HSEsol run on wolframite NiWO4 (remark: not the ground state) finished: maximum site-projected spin moment = 1.691 μB [lab value: ordered moment 2.25 μB (single crystal, for Ni, single-crystal neutron diffraction)]
DFT (PBE) run on B1 BaS, N dopant on a S site (N_S), N doping level: 12.5% (remark: doubtful) finished: maximum site-projected spin moment = 0.854 μB
DFT (PBE) run on Fe2AlGaF10 (space group C2/m) finished: maximum site-projected spin moment = 3.665 μB, ΔH_mix relative to FeAlF5 (Immm) and FeGaF5 (Immm) = 1.278 meV/atom
DFT (PBEsol) run on Nd2O2Te (space group I4/mmm, #139), (101)-oriented surface, 3.8 Å slab finished: maximum site-projected spin moment = 2.867 μB